Calculated properties

At the r²SCAN level, fcc iridium shows a room-temperature resistivity of 4.7 μΩ-cm. In the lab, it shows a resistivity of 5.1 μΩ cm (fcc, 293 K). According to r²SCAN, D022 titanium trialuminide ((001) biaxial strain, ε = +1.5%) has a room-temperature resistivity of 11.3 μΩ-cm. Experimentally, TiAl3 (I4/mmm) has a resistivity of 20 μΩ cm (film, approximate value). At the r²SCAN level, molybdenum (Im-3m) shows a room-temperature resistivity of 5.4 μΩ-cm. Experimentally, Mo (Im-3m) has a resistivity of 5.2 μΩ cm (bcc, 273 K). At the PBEsol level, CN₂VZr₂ (P3m1) (in the Ti₂VCN₂ lattice) shows a room-temperature resistivity of 24.4 μΩ-cm. According to PBEsol, titanium (P6/mmm) has a room-temperature resistivity of 50.8 μΩ-cm. Experimentally, Ti (P63/mmc) has a resistivity of 43 μΩ cm (295 K, bulk pure metal). According to PBEsol, orthorhombic tungsten monoboride has a room-temperature resistivity of 13.3 μΩ-cm. Experiment gives it a resistivity of 86 μΩ cm (β). At the PBEsol level, silver (Fm-3m) ((001) biaxial strain, ε = -2%) shows a room-temperature resistivity of 1.6 μΩ-cm. Experimentally, unstrained Ag (fcc, Fm-3m) has a resistivity of 1.61 μΩ cm (298 K). At the r²SCAN level, AuCu3-type In₃Sc (Pm-3m) (in the YIn₃ lattice) shows a room-temperature resistivity of 20.0 μΩ-cm. According to PBEsol, sudburyite (palladium antimonide) ((0001) biaxial strain, ε = +2%) has a room-temperature resistivity of 16.2 μΩ-cm. According to PBEsol, MoW (P4/nmm) has a room-temperature resistivity of 6.3 μΩ-cm. At the r²SCAN level, AlRuTi₂ (P4/mmm) (in the Ti₂RuCu lattice) shows a room-temperature resistivity of 41.3 μΩ-cm. According to PBEsol, C₂TiZr (P4/nmm) ((2,2) superlattice) has a room-temperature resistivity of 22.8 μΩ-cm. At the PBEsol level, ZrMo (Pm-3m) (remark: doubtful) shows a room-temperature resistivity of 31.4 μΩ-cm. At the PBEsol level, Na2Au (I4/mcm) shows a room-temperature resistivity of 4.2 μΩ-cm. According to PBEsol, C15 ZrMo2 (Fd-3m) (+1.2% biaxial strain in the (001) plane) has a room-temperature resistivity of 13.3 μΩ-cm. At the r²SCAN level, L12 trinickel silicide (under an applied pressure of 6 GPa) (remark: doubtful) shows a room-temperature resistivity of 33.9 μΩ-cm. Measurements on Ni3Si (Pm-3m) at ambient pressure find a resistivity of 90 μΩ cm (295 K, upper end of the range 80–90 quoted in a review's table).